How well do first-principles methods describe YCl3 (C2/m)?

Cohesive energy
- calculated, diffusion Monte Carlo on cohesion (with LDA's fixed nodes): 4.75 eV/atom
- calculated, r2SCAN: 4.61 eV/atom
- calculated, PBE: 4.48 eV/atom
- calculated, AFQMC, on the r2SCAN+rVV10 structure: 4.74 eV/atom
- calculated, r2SCAN+rVV10: 4.75 eV/atom
- calculated, RPA, on the r2SCAN+rVV10 structure: 4.53 eV/atom
- calculated, diffusion Monte Carlo, on the r2SCAN+rVV10 structure: 4.76 eV/atom
- expt.: 4.64 eV per atom (heats of formation)

Volume
- calculated, MACE-MPA-0 (a learned potential that was trained on PBE), at its own relaxed structure and not DFT's: 36.9 Å³/atom
- calculated, rVV10: 29.87 Å³/atom
- calculated, PBEsol: 32.5 Å³/atom
- calculated, RPBE: 39.86 Å³/atom
- calculated, r2SCAN+D4: 30.78 Å³/atom
- calculated, vdW-DF-cx: 30.17 Å³/atom
- calculated, PBE+D3: 30.24 Å³/atom
- calculated, LDA: 28.04 Å³/atom
- calculated, PBE0: 35.49 Å³/atom
- calculated, r2SCAN: 32.03 Å³/atom
- calculated, r2SCAN+rVV10: 29.96 Å³/atom
- calculated, HSE06+D3: 29.27 Å³/atom
- calculated, PBE: 36.09 Å³/atom
- calculated, HSE06: 35.5 Å³/atom
- expt.: 31.05 Å³/atom (diffraction)

Formation energy
- calculated, PBEsol: -2.36 eV/atom
- calculated, HSE06: -2.507 eV/atom
- calculated, PBE: -2.358 eV/atom
- calculated, r2SCAN: -2.627 eV/atom
- calculated, PBE+D3(BJ): -2.436 eV/atom
- calculated, RPBE: -2.314 eV/atom
- calculated, vdW-DF3-opt2: -2.5 eV/atom
- calculated, rVV10: -2.498 eV/atom
- calculated, LDA: -2.493 eV/atom
- calculated, PBE0: -2.514 eV/atom
- calculated, revPBE+D3: -2.438 eV/atom
- calculated, revTPSS: -2.368 eV/atom
- calculated, optB86b-vdW: -2.513 eV/atom
- calculated, r2SCANh: -2.653 eV/atom
- expt.: -1006 kJ/mol, or -2.606 eV/atom (formation enthalpy, 298 K, solution calorimetry in 4 N HX)
- expt.: -984 kJ/mol, or -2.55 eV/atom (formation enthalpy, 298 K)
- expt.: -982 kJ/mol, or -2.54 eV/atom (formation enthalpy, 298 K)
- expt.: -974.3 kJ/mol, or -2.524 eV/atom (formation enthalpy, 298 K)

Density
- calculated, r2SCAN+D3(BJ): 2.707 g/cm³
- calculated, r2SCAN+D4: 2.63 g/cm³
- calculated, PBE+D3(BJ): 2.706 g/cm³
- calculated, PBE: 2.25 g/cm³
- calculated, r2SCAN+rVV10: 2.71 g/cm³
- expt.: 2.67 g/cm³
- expt.: 2.61 g/cm³ (monoclinic, 298 K, X-ray density)